Calculated properties

AlGaHfMoO8 (space group No. 8) was studied in r²SCAN, where its mean interatomic distance between gallium and its 5 nearest neighbouring atoms equals 1.944 Å and its mean interatomic distance between aluminum and its 5 nearest neighbouring atoms equals 1.912 Å. Within r²SCAN+D3(BJ), NaCl-type BaSe is found to have a theoretical energy gap of 2.30 eV. In the lab, BaSe (Fm-3m) shows a band gap of 3.6 eV. Within EAM (force field), Pt (space group No. 225) is found to have a mean atomic volume of 15.1 Å³ per atom. As measured, it has a volume of 15.08 Å³/atom (diffraction). tetragonal BaO2(001) surface (slab thickness = 13.7 Å) was studied in PBEsol, where its specific surface energy equals 0.29 J/m^2.